Calculated properties

Formula	Space group	System	Method	Result	observed
WMoS₂Se₂	P3̄m1	uniaxially strained by +0.5% along [11̄00]	r2SCAN meta-GGA	theoretical E_gap 0.53 eV	WMoS2Se2 (alloy, P63/mmc): optical gap = 1.74 eV (nanostructure, UV-Vis absorbance)
InGaSe₂	-	2D slab, biaxially strained in plane by +4.8%	HSE06@PBE	E_vac − E_CBM 4.68 eV	-
Sc₃InN₄	R3̄m	+1.6% biaxial strain in (0001), no Poisson relaxation	DFT (PBE)	reciprocal of the direction-averaged inverse hole effective mass 0.546 m_e; average in-plane stress (tensile positive) 7.198 GPa	-
TiZr₂S₆	-	2D slab, in-plane uniaxial ε = -2.4%, ⊥ shortest lattice translation	PET-OMAD-S (machine-learned potential)	strain energy per atom 4.766 meV/atom; σ_2D (uniaxial, tensile positive) -1.767 N/m	-
HfZrTiN3	P3m1	-0.5% uniaxial strain along [0001]	LAK	theoretical E_gap 0.00 eV	-
HfSi₃O₈	C222	-	HSE06 hybrid DFT	theoretical smallest direct gap 6.757 eV	-
Ti₄InAlN₂	P6̄m2	-	MACE-MPA-0 (machine-learned potential)	formation enthalpy -1.15 eV atom⁻¹	-
paraelectric hexagonal YGaO₃	-	-	DFT (PBE)	V/N 12.7 Å3/atom	-
IrPt₃Si₄	Pm	+2.4% biaxial strain in (010), no Poisson relaxation	SCAN	DOS near E_F (about ±0.2 eV) 0.241 states/eV per atom	-
Sn₄S₃Se₄Te	P3m1	uniaxially strained by +1.5% along [0001]	r2SCAN+D3(BJ)	V/N 26.1 Å3/atom	-
Zn5Se3Te2	Imm2	-1% uniaxial strain along [001]	PBE+D3(BJ)	V/N 25.0 Å3/atom	-
SiSn	Fm3̄m	-	revPBE	formation enthalpy 0.37 eV atom⁻¹	-